Simulation summary

When Pt₆Co₅W (No. 65) is calculated with PET-OMat-S (machine-learned potential), the volume per atom is 13.8 Å³ per atom.
When Ru₂Si (No. 62) is calculated with BEEF-vdW, the volume per atom is 13.3 Å³ per atom.
When GaInHf₄C₂ (No. 12) is calculated with r2SCAN meta-GGA, the volume per atom is 16.9 Å³ per atom.
When InAlTi₃Hf₃ (No. 25) is calculated with GGA-PBEsol, the volume per atom is 18.9 Å³ per atom.
When monoclinic tricobalt tetraselenide is calculated with PET-OMat-S (machine-learned potential), the volume per atom is 16.1 Å³ per atom. Experimentally, Co3Se4 (C2/m) has a volume of 16.40 Å³/atom (diffraction).
We ran SevenNet-l3i5 (machine-learned potential) on alpha-CrSr₂O₄ and found that its volume per atom is 13.4 Å³ per atom. In experiments on CrSr2O4 (Pna21), the volume is 14.80 Å³/atom (diffraction).
We ran optB88-vdW on InZr₂ (No. 194) and found that its volume per atom is 22.4 Å³ per atom.
When TaV5Cr2 (I4/mmm) is calculated with GGA-PBEsol, the volume per atom is 13.1 Å³ per atom.
We ran GGA-PBEsol on Pt₃Ba (No. 166) and found that its volume per atom is 24.0 Å³ per atom.
We ran PET-OMat-S (machine-learned potential) on CrTi₂Zr₂N₅ (No. 107) (remark: not the ground state) and found that its volume per atom is 10.7 Å³ per atom.
When WLuO₄ (No. 15) is calculated with GGA-PBEsol, the volume per atom is 11.6 Å³ per atom.
When Sn₂GeS₂Se₄ (No. 12) is calculated with r2SCAN+D3(BJ), the volume per atom is 24.0 Å³ per atom.
When Sc₁₀BC (No. 12) is calculated with GGA-PBEsol, the volume per atom is 21.1 Å³ per atom.
We ran SevenNet-0 (machine-learned potential) on baddeleyite-type titanium dioxide (No. 14) and found that its volume per atom is 9.9 Å³ per atom. Measurements on it find a volume of 8.68 Å³/atom (diffraction).
We ran MACE-MPA-0 (machine-learned potential) on Sn₅Si₆Ge (No. 1) and found that its volume per atom is 23.4 Å³ per atom.
When WMoNbTaSe₈ (No. 6) is calculated with GFN1-xTB (tight binding) (remark: doubtful: it relaxed to a cell whose proportions differ from the given one's by over 8%), the volume per atom is 18.5 Å³ per atom.
When Ga₂Zn₅La (No. 71) is calculated with MACE-MPA-0 (machine-learned potential), the volume per atom is 18.4 Å³ per atom.
We ran PET-MAD-S 1.6 (machine-learned potential) on In₄GeS₃ (No. 139) and found that its volume per atom is 22.1 Å³ per atom.
When HfSb (No. 198) is calculated with GGA-PBEsol, the volume per atom is 21.5 Å³ per atom.
We ran SevenNet-0 (machine-learned potential) on ZnGeWO6 (P-31c) and found that its volume per atom is 10.6 Å³ per atom.
When Pd₈Pt₃Mg₂ (No. 2) is calculated with EAM (force field), the volume per atom is 15.4 Å³ per atom.
When NbNiGe (I4/mmm) is calculated with r2SCAN meta-GGA, the volume per atom is 14.3 Å³ per atom.
When Sr₂PAt (No. 166) is calculated with GGA-PBEsol, the volume per atom is 34.6 Å³ per atom.
When TiS₂I₂ (No. 2) is calculated with PET-OMat-S+D3(BJ) (machine-learned potential), the volume per atom is 26.7 Å³ per atom.